First-principles data

face-centered cubic Co by PW91 → total magnetic moment per atom 1.65 μB/atom [measured: saturation moment per atom = 1.7 μB (close-packed cubic)]
Bi2MnTe4, two-dimensional structure, two layers, turned 180°, Te over Bi by DFT-LDA → total magnetic moment per atom 0.71 μB/atom
CdMnN2P2Sn2 (space group P3m1), 1 + 1 superlattice by DFT (PBEsol) → total magnetic moment per atom 0.24 μB/atom
CoFeNiPt (space group Pmmm) by DFT (PBEsol) → total magnetic moment per atom 1.38 μB/atom [measured: Fe0.25Co0.25Ni0.25Pt0.25 (alloy, Fm-3m): saturation moment per atom = 1.456 μB (50 K, isothermal magnetization curve)]
AsCd2I2Mn2P (space group P3m1), 2 + 2 superlattice by DFT (PBE) (remark: doubtful: differences from other cells or methods may come from unequal k-meshes, smearings or other settings) → total magnetic moment per atom 1.04 μB/atom
FeGaO6Sb2 (space group R3) by DFT-LDA (remark: not the ground state) → total magnetic moment per atom 0.50 μB/atom
FeNi2Pd (space group Pmm2) by LAK → total magnetic moment per atom 1.28 μB/atom
S2Se2SnV (space group P3m1), 2 + 2 superlattice by r2SCAN+rVV10 → total magnetic moment per atom 0.17 μB/atom
Bi2AlRuO6 (space group R3), 1 + 1 superlattice by hybrid DFT (HSE06) → total magnetic moment per atom 0.10 μB/atom
KLaO6Ru2 (space group P4/mmm) by MS2 (remark: doubtful) → total magnetic moment per atom 0.27 μB/atom
O3PV, two-dimensional structure, two layers, parallel, O over a deeper O by DFT-LDA (remark: doubtful: the cells may be in different spin or electronic states, so their differences needn't come from the stated change) → total magnetic moment per atom 0.00 μB/atom
Br2Co, two-dimensional structure, two layers, parallel, Br over Br by HSEsol → total magnetic moment per atom 1.00 μB/atom